trigonal tellurium (P3121) by PBE+D3+SOC => mean atomic volume 33.8 Å³ per atom [observed: volume 33.77 Å³/atom (diffraction)]
ordered In0.75Ga0.25P (P3m1) by GGA-PBEsol => mean atomic volume 24.0 Å³ per atom
Zr2SrBaO6 (Amm2) by RPBE => mean atomic volume 15.2 Å³ per atom
K2CdSe2O6 (R-3m), -1% biaxial strain in the (0001) plane by PET-OMat-S (machine-learned potential) => mean atomic volume 16.9 Å³ per atom [observed: unstrained K2CdSe2O6 (R-3m): volume 16.14 Å³/atom (298 K, diffraction)]
Cd2AsI (P3m1) by PBEsol+D3(BJ) => mean atomic volume 31.3 Å³ per atom
ordered In0.5Al0.5N (P3m1) by SevenNet-0 (machine-learned potential) => mean atomic volume 13.2 Å³ per atom
Ni2YSi2 (I4/mmm) by GGA-PBEsol => mean atomic volume 14.6 Å³ per atom [observed: volume 14.97 Å³/atom (diffraction)]
HfTa (P-3m1) by rSCAN => mean atomic volume 20.1 Å³ per atom